Calculated properties

PbBr2 (R-3m), sheet, 3 layers / LDA (VWN) / computed energy band gap: 2.41 eV [measured: bulk PbBr2 (Pnma): band gap 4.1 eV (8 K, two-photon excitation spectroscopy)]
tetragonal LiGe (I4$_{1}$/amd), (001) slab, 5.7 Å thick layer / DFT (PBE) / computed energy band gap: 0.00 eV
trigonal Cs$_{2}$Rb$_{2}$WSeO$_{6}$ (P3) / HSE06 hybrid DFT / computed energy band gap: 3.63 eV
tetragonal zirconium(IV) oxide, (100) slab, 9.1 Å thick layer / DFT (PBEsol) / computed energy band gap: 2.93 eV [measured: bulk ZrO2 (tetragonal, P42/nmc): band gap 5.8 eV]
GeSnO4 (Cmmm), (010) surface, 6.6 Å film / HSE06@PBE / computed energy band gap: 2.71 eV
Mg2CdZn3O6 (P31m) / HSE06+D4 / computed energy band gap: 2.83 eV
monoclinic YLuO$_{3}$ (C2/m) / AM05 / computed energy band gap: 4.10 eV
hexagonal FeSe (P63/mmc), (11-20) surface, 5.7 Å film / DFT (PBE) / computed energy band gap: 0.00 eV
rhombohedral Al$_{8}$P$_{4}$SbAs$_{3}$ (R3m) / PBE0@PBE / computed energy band gap: 2.13 eV
monoclinic WMoS$_{4}$ (Pm), atomically thin sheet, 1 ML / PBE+D3(BJ) / computed energy band gap: 1.78 eV [measured: WMoS4 (alloy, P63/mmc): band gap 2.2 eV (1 layer, 300 K, scanning tunnelling spectroscopy)]
CoNiAl2 (P4/mmm), (110) surface, 6.1 Å film / DFT (PBEsol) / computed energy band gap: 0.00 eV
Pb4Sn2S4TeSe (Amm2) / PBEsol0 / computed energy band gap: 1.88 eV